SrMoPO$_{2}$ (P4/mmm, No. 123), at 16 GPa / revTPSS / electronic density of states near the Fermi level (within about 0.2 eV): 0.291 states/eV per atom
KAu$_{2}$P (I$\bar{4}$2d, No. 122), -1.5% biaxial strain in the (001) plane / HSE06 (remark: doubtful) / theoretical smallest direct gap: 1.268 eV / m$_{h}$* (harmonic average over directions): 0.272 mₑ / strain-induced change in total energy: 0.987 meV/atom / mean in-plane stress σ$_{∥}$ (positive = tensile): -0.328 GPa
Rh$_{4}$AgCu (Amm2, No. 38) / r²SCAN / average volume per atom: 14.0 A^3/atom
Hf$_{2}$TaS$_{2}$Se$_{4}$ (P3m1, No. 156), +1.6% uniaxial strain along [0001] / r2SCAN+rVV10 / average volume per atom: 23.5 A^3/atom
COTe (R3m, No. 160) / r2SCAN+D3(BJ) / ΔH$_{f}$: -0.15 eV/atom
LiTiPtGa (F$\bar{4}$3m, No. 216), on the lattice of LiZrPtGa / HSE06 / absorption edge at α = 10 μm⁻¹: 1.926 eV / R at 589 nm: 58.74 % / real part of the complex refractive index at 589 nm: 6.728 / optical constant k at λ = 589 nm: 2.346 / real part of the complex refractive index at 193 nm: 1.211 / optical constant k at λ = 193 nm: 2.592
Hg$_{3}$ZnSe$_{4}$ (Amm2, No. 38), +1.5% biaxial strain in the (100) plane, other dimensions held / HSE06 / theoretical band gap E$_{g}$: 0.20 eV
C6Br4O6Ru2 (C2/m) / GW (G0W0@HSE06) / theoretical band gap E$_{g}$: 5.23 eV
Sr$_{5}$Bi$_{2}$OSe (P4/mmm, No. 123) / PBEsol+D3(BJ) (remark: doubtful: the result may owe much to the strain of another method's geometry) / theoretical band gap E$_{g}$: 0.77 eV
MgAgZn$_{2}$S$_{4}$ (Ama2, No. 40) / HSE06 / average volume per atom: 21.4 A^3/atom
Pt$_{9}$AuSn$_{2}$ (P4/mmm, No. 123) / r²SCAN (remark: without LO-TO splitting) / highest phonon wavenumber at q = 0 (without LO–TO splitting): 177 cm⁻¹
CaZnO2 (Pmmn) / rigid-ion Morse (force field) / average volume per atom: 11.4 A^3/atom
Ti$_{5}$In$_{11}$ (P4mm, No. 99) / OFR2 / theoretical band gap E$_{g}$: 0.00 eV
TiInSn (Cmcm, No. 63) / r²SCAN / density: 7.506 g/cm³ / average nearest-neighbor distance ⟨d$_{NN}$⟩: 2.898 Å / cell length a: 4.074 Å / b-axis lattice constant: 14.91 Å / unit-cell parameter c: 4.099 Å / mean distance between the titanium site and the 12 closest atoms: 3.101 Å
Ti$_{3}$B$_{2}$O (Immm, No. 71) / r²SCAN / average volume per atom: 10.8 A^3/atom
Ag$_{4}$Pb (C2/m, No. 12) / PBEsol (remark: doubtful: the cells may differ in a second way, such as a distortion that only some of them made, so their differences needn't come from the stated change) / average volume per atom: 18.9 A^3/atom
Si$_{3}$GeSn$_{2}$ (P3m1, No. 156), -1% biaxial strain in the (0001) plane / r²SCAN / out-of-plane strain normal to (0001): 0.345 %
Hf$_{2}$VS$_{4}$Te$_{2}$ (P3m1, No. 156) / r2SCAN+D3(BJ) / magnetic moment per atom: 0.14 μB per atom
B11 TiAg / r²SCAN / average volume per atom: 17.2 A^3/atom [experiment: TiAg (P4/mmm): volume 17.17 Å³/atom (diffraction)]
calcium stannate (P4/mbm, No. 127) / TASK / m$_{h}$* (harmonic average over directions): 1.068 mₑ / median optical transition energy: 10.95 eV
Pb$_{5}$SnSe$_{6}$ (P$\bar{3}$m1, No. 164) / PET-OMAD-S (machine-learned potential) / average volume per atom: 28.1 A^3/atom
AgGe$_{2}$Te$_{3}$ (C2/c, No. 15), +1% biaxial strain in the (010) plane / PBEsol / electronic density of states near the Fermi level (within about 0.4 eV): 0.433 states/eV per atom / strain-induced change in total energy: 1.419 meV/atom / mean in-plane stress σ$_{∥}$ (positive = tensile): 0.993 GPa
Sn$_{2}$NiF$_{6}$ (P$\bar{3}$, No. 147), spins alternating (0001) planes / r2SCAN+rVV10 / maximum atom-resolved spin moment: 1.748 μB / total energy minus that of the run with ferromagnetic starting moments: -0.06 meV per Ni atom
Ti$_{4}$Pd$_{4}$Cu$_{4}$Ga$_{2}$AlIn (I$\bar{4}$2m, No. 121) / PBEsol / ΔH$_{f}$: -0.50 eV/atom
BaPbSn$_{2}$O$_{6}$ (Amm2, No. 38), +0.5% biaxial strain in the (001) plane / PBEsol / m$_{h}$* (harmonic average over directions): 1.325 mₑ / strain-induced change in total energy: 0.477 meV/atom / mean in-plane stress σ$_{∥}$ (positive = tensile): 1.261 GPa
Sc$_{6}$PtAl$_{2}$ (P$\bar{6}$2m, No. 189) / LAK / electronic density of states near the Fermi level (within about 0.2 eV): 1.166 states/eV per atom
NbRhCu$_{2}$Ni$_{2}$ (Imm2, No. 44) / optB88-vdW / electronic density of states near the Fermi level (within about 0.2 eV): 0.696 states/eV per atom
C$_{14}$H$_{4}$S$_{12}$ (P$\bar{1}$, No. 2) / r2SCAN+D3(BJ) / cell length a: 6.166 Å / b-axis lattice constant: 6.379 Å / unit-cell parameter c: 12.16 Å / density: 2.036 g/cm³ / average nearest-neighbor distance ⟨d$_{NN}$⟩: 1.437 Å
TaMnNi$_{5}$Rh (Pmmm, No. 47), +1.6% uniaxial strain along [010], other dimensions held / vdW-DF-C09 / magnetic moment per atom: 0.53 μB per atom
Sc$_{3}$CoAg$_{2}$ (Cmmm, No. 65), +2.4% biaxial strain in the (001) plane / PBEsol / electronic density of states near the Fermi level (within about 0.4 eV): 0.793 states/eV per atom / strain-induced change in total energy: 7.787 meV/atom / mean in-plane stress σ$_{∥}$ (positive = tensile): 2.953 GPa
Ti$_{4}$N$_{2}$O$_{5}$ (I4cm, No. 108), on the lattice of Zr4N2O5 / r²SCAN / lowest zone-center optical phonon frequency (negative if imaginary): -88.46 cm⁻¹
In$_{4}$AlNSb$_{4}$ (R3m, No. 160) / PET-OMAD-S (machine-learned potential) (remark: without LO-TO splitting) / highest phonon wavenumber at q = 0 (without LO–TO splitting): 698 cm⁻¹